| Compound | Symmetry | Case | Theory | Remark | Result | experiment |
|---|---|---|---|---|---|---|
| Sn2Zn3S3Se2 | R3m | under 2 GPa pressure | GGA-PBEsol | - | computed band gap 0.00 eV | - |
| lanthanum sesquiselenide (La2Se3) | C2/c | - | r²SCAN | - | volume 34.9 Å³/atom | - |
| GaNi2Pd | P4/mmm | ε_biax = +1.6% in the (110) plane | WC | - | density of states within about 0.2 eV of the Fermi level 0.946 states/eV per atom; mean Fermi velocity 2.448 10⁵ m/s; spin polarisation near the Fermi level -43.97 %; largest spin moment on one atom 0.343 μB | - |
| D022 MoNi3 | I4/mmm | - | EAM (force field) | - | volume 11.9 Å³/atom | MoNi3 (Pmmn): volume 11.90 Å³/atom (diffraction) |
| Mg2Zn3S3Te2 | R3m | - | r²SCAN | - | volume 24.5 Å³/atom | - |
| Rb2SeCl4Br2 | I4/mmm | - | PBEsol+D3(BJ)-ATM | - | bulk modulus 19 GPa | - |
| PN2Cl5 | P1 | - | r²SCAN+D3(BJ) | - | volume 26.8 Å³/atom | - |
| Ca2Co3Au | R-3m | +2% biaxial strain in the (10-10) plane, other dimensions held | r²SCAN+rVV10 | - | density of states within about 0.2 eV of the Fermi level 0.579 states/eV per atom; spin polarisation near the Fermi level -55.56 %; largest spin moment on one atom 1.732 μB | - |
| rubidium hexafluorobromate(V) (RbBrF6) | R-3m | under biaxial strain of +3% in the (10-10) plane, other dimensions fixed | r²SCAN+D3(BJ)-ATM | - | energy relative to the unstrained cell 3.772 meV/atom; mean in-plane stress, positive in tension 1.114 GPa | - |
| SnSrF6 | R-3 | - | r²SCAN+SOC | - | mean electron mass 0.61 m_e | - |
| MoVSi2C4 | P3m1 | - | GGA-PBEsol | - | elastic constant C33 409.0 GPa; elastic constant C44 60.06 GPa; Poisson's ratio (Hill average) 0.333; longitudinal speed of sound in a polycrystal 8.439 km/s; transverse speed of sound in a polycrystal 4.226 km/s; elastic Debye temperature 634.0 K | - |
| ordered Cd0.5Zn0.5S0.75Se0.25 | Pm | - | GGA-PBEsol | - | energy of formation -0.69 eV/atom | - |
| Al2GaSb3 | P3m1 | under 2 GPa pressure | SCAN+rVV10 | - | computed smallest direct gap 0.776 eV | - |
| Ga5InTe3Se3 | Cm | uniaxial strain ε = +2% along [010] | r²SCAN+D3(BJ) | - | lowest optical phonon at the zone centre (negative if imaginary) 42.43 cm⁻¹ | - |
| AuCuBa2 | P63/mmc | uniaxial strain ε = -0.75% along [1-100] | DFT-LDA | doubtful: this method may have relaxed the cell to another structure than the given one | volume 33.9 Å³/atom | - |
| ordered Sr0.5Ca0.5Ir2Ge2 | Cmmm | ε_biax = +0.5% in the (001) plane | GGA-PBEsol | without LO-TO splitting | top optical phonon 265 cm-1 | - |